Simulation summary

Q: What does GGA-PBEsol give for CdPbTe2 in R3m?
A: The atomic volume is 40 Å3/atom.

Task: estimate the DFT-LDA result for zinc-blende GaN in F-43m.
Answer: atomic volume 11 Å3/atom
Measurements on GaN (P63mc) find a volume of 11.52 Å³/atom (diffraction).

Task: estimate the GGA-PBEsol result for NbTaLuLaO8 in P2 (+1% biaxial strain in the (010) plane).
Answer: electron band mass 2.33 m0

Q: What does GGA-PBE give for rock-salt CaTe (remark: without LO-TO splitting)?
A: The highest Γ-point phonon frequency is 150 cm^-1.